Simulation summary

According to HSE06, CuKO (Cmcm) has a calculated band gap of 2.61 eV.
According to rMS-RPBEl, LaLuNb2O8 (Cm) has a calculated band gap of 3.15 eV.
At the LDA level, AuCs (Fm$\bar{3}$m) shows a calculated band gap of 1.37 eV. In experiments on AuCs (Pm-3m), the optical gap is 2.6 eV (optical absorption).
At the HSE06 level, InYGe$_2$O$_7$ (C2) (+2% biaxial (001) strain at constant perpendicular cell length) shows a calculated band gap of 4.45 eV.
According to HSE06, PbSr$_3$Se$_4$ (P4/mmm) (under biaxial strain of -0.5% in the (001) plane) has a calculated band gap of 1.73 eV.
At the HSE06 level, RbCl$_2$F (P4/mmm) ([100] axis strained uniaxially by +1%) shows a calculated band gap of 4.15 eV.
At the WC level, ScGaAl2N4 (Cmmm) (-1% biaxial strain in the (100) plane) shows a calculated band gap of 1.99 eV.
According to DD-r2SCANH, CN (Pnnm) (+1% biaxial (010) strain at constant perpendicular cell length) has a calculated band gap of 5.55 eV.
At the HSE06 level, Ti3MnFe2 (P4/mmm) (at 8 GPa) shows a calculated band gap of 0.00 eV.
According to HSE06, ZrTiO4 (C2) (+1.5% biaxial strain in the (001) plane) has a calculated band gap of 4.26 eV. Experiment gives unstrained ZrTiO4 (alloy, Pbcn) a band gap of 3.65 eV (diffuse reflectance at room temperature).
At the MS1 level, NbAl (Cmmm) shows a calculated band gap of 0.00 eV.
According to HSE06+D3, RhBr$_3$ (C2/m) (under 4 GPa pressure) has a calculated band gap of 2.45 eV.
At the HSEsol level, SnCa$_2$Te$_3$ (Immm) shows a calculated band gap of 1.45 eV.
At the r2SCAN-L level, PdPt$_2$Fe (P4/mmm) (remark: not the ground state) shows a calculated band gap of 0.00 eV.
At the HSE06 level, B2 RuSc shows a calculated band gap of 0.00 eV.
At the PBEsol level, KYS2 (R3m) shows a calculated band gap of 2.29 eV. Experimentally, KYS2 (R-3m) has an optical gap of 4.01 eV (at room temperature, from photoluminescence excitation spectra, on an Eu-doped single crystal).
At the PBEsol level, orthorhombic ZnCu$_2$SiS$_4$ shows a calculated band gap of 1.36 eV. In the lab, it shows a band gap of 3.25 eV (orthorhombic, wurtzite-derived).
At the HSE06 level, ZrCu$_2$Sr$_2$Se$_5$ (C2/m) shows a calculated band gap of 0.66 eV.
According to HSE06, TaAg2In (P2/m) has a calculated band gap of 0.00 eV.
At the rVV10 level, HfW2O8 (P-3m1) (+0.8% biaxial strain in the (0001) plane) (remark: doubtful: it relaxed to a cell whose proportions differ from the given one's by over 8%) shows a calculated band gap of 3.66 eV.
At the DD-PBE0 level, GaAsO$_3$ (R3m) shows a calculated band gap of 5.00 eV.
At the v2-sregTM level, cubic diamond (C) shows a calculated band gap of 4.14 eV. When C (Fd-3m) is measured, the band gap is 5.47 eV (diamond).
At the GW (G0W0 from PBEsol) level, ZnSnF6 (P312) shows a calculated band gap of 7.52 eV.
According to WC, Au$_2$CuPt$_6$La$_3$ (C2/m) has a calculated band gap of 0.00 eV.
According to sX-LDA, tetragonal BaTiN₂ (P4/nmm) (constrained to the BaHfN₂ lattice) has a calculated band gap of 1.61 eV.
According to DD-RSH-CAM, 2-MnP$_4$ (P$\bar{1}$) (under biaxial strain of +1% in the (010) plane) (remark: doubtful: the k-points may have missed a band edge, or a crossing of bands) has a calculated band gap of 1.86 eV. Experimentally, unstrained MnP4 (monoclinic 8-layer (8L), C2/c) has a band gap of 0.28 eV (single crystal, thermal gap, twice the resistivity activation energy, resistivity vs temperature).
At the HSEsol level, BiCsN (C2/m) shows a calculated band gap of 0.00 eV.
At the PBEsol level, Ga$_3$InP$_2$As$_2$ (P3m1) (under 2 GPa pressure) shows a calculated band gap of 0.63 eV.
According to GW (G0W0 from r2SCAN), Al$_2$BP$_2$As (P3m1) (under biaxial strain of -1.5% in the (10$\bar{1}$0) plane) has a calculated band gap of 1.80 eV.
According to r²SCAN, SnNiCu$_2$O$_4$ (P2/m) has a calculated band gap of 0.87 eV.
At the WC level, AlRh$_2$Ta (Fm$\bar{3}$m) shows a calculated band gap of 0.00 eV.
According to WC, GaZnAsS (R3m) (under biaxial strain of +0.75% in the (0001) plane) has a calculated band gap of 0.82 eV.